r2SCAN predicts that Ti3CoNi2Ga3 (P-62c) has a density of 7.20 g/cm³, a cohesive energy of 4.62 eV/atom and a states at Fermi level of 0.429 per eV per atom.

r2SCAN predicts that a neutral Se vacancy in NaSr5GeSe5 (Pm) (Se-rich) has a defect formation energy of 4.76 eV.

PBEsol gives Sc4O (P6_3/mmc) a density of 3.52 g/cm³, an energy above competing phases of 56 meV/atom and a states at Fermi level of 1.34 per eV per atom.

PBEsol predicts that Na3Al2V3O12 (Ia-3d) has a volume of 11.1 Å³/atom.

r2SCAN+U gives a (011)-oriented surface of GeMoO4 (P2_1/c) a surface energy of 1.02 J/m2.

r2SCAN+rVV10 predicts that a (10-10)-oriented surface of CaAlSbTe (P6_3mc) has a surface energy of 0.50 J/m2.

When BaAg2As2 (I4/mmm) is measured, the volume is 23.02 Å³/atom (295 K, diffraction). r2SCAN gives BaAg2As2 (I4/mmm) a volume of 23.6 Å³/atom.

r2SCAN predicts that Sc2In2N (R-3m) has a shear modulus of 40 GPa and a Young's modulus of 105 GPa.

r2SCAN+U gives CuGaAlO4 (P4_122) a largest atomic moment of 0.72 μB, a magnetisation of 0.00 T and a lead of parallel spins over the best other order of -13.9 meV per magnetic atom.

r2SCAN+rVV10 predicts that Ba10In12OSe9 (Cm) has a volume of 32.2 Å³/atom.

PBEsol predicts that the (20-1) surface of LaNi2In2 (C2/m) (no spin) has a work function of 3.39 eV.

PBEsol, at the ground state's structure gives NaGdI4 (P2/m) an estimated depth of Ce³⁺'s 5d level below the conduction band of 0.75 eV.

r2SCAN+rVV10 gives zinc hydroxyfluoride (Pnma) a net moment of 0.00 μB/atom.

vdW-DF-cx predicts that boron monoselenide (C2/m) has an energy of formation of -0.18 eV/atom.

r2SCAN+rVV10 predicts that AgCrTe2 (R-3m) has a density of 7.24 g/cm³, an energy above competing phases of 63 meV/atom, a cohesive energy of 3.24 eV/atom and a states at Fermi level of 0.19 per eV per atom.

r2SCAN+U gives Sr16Co7PdMo8O48 (P1) (remark: the magnetic order is undecided) a net moment of 0.01 μB/atom.